First-principles data

Within DFT-PBE, lutetium scandium oxide in P3m1, #156 is found to have a directionally averaged hole effective mass (harmonic mean) of 0.805 m_e.

Within PET-OMat-S (machine-learned potential), O9 Pb3 Ru2 Sn1 in P4/mmm, #123 (+4.5% biaxial strain in (001), no Poisson relaxation) is found to have an E_strain of 49.21 meV per atom and an average in-plane stress (tensile positive) of 11.76 GPa.

Within DFT-PBE, rutile stannic oxide in P42/mnm, #136 ((001) biaxial strain, ε = -1%) is found to have an atomic volume of 12.5 Å3/atom. Experimentally, unstrained SnO2 (P42/mnm) has a volume of 11.91 Å³/atom (diffraction).

Within rSCAN, MgCu2-type lanthanum dialuminide is found to have an atomic volume of 22.4 Å3/atom.

Al1 In2 O6 Sc1 in P-6m2, #187 was studied in DFT-PBEsol, where its CBM effective mass equals 0.27 m_e.

Hf1 O6 Pb2 Ti1 in Fm-3m, #225 was studied in PBE+U, where its bulk modulus equals 165 GPa.

Bi1 Ga1 In1 P1 in R3m, #160 was studied in DFT-PBE, where its bulk modulus equals 45 GPa.

Within DFT-r2SCAN, rhombohedral germanium monotelluride ((11-20) biaxial strain, ε = -1.6%) is found to have a computed E_gap of 0.33 eV. As measured, unstrained GeTe (R3m) has an optical gap of 0.5 eV.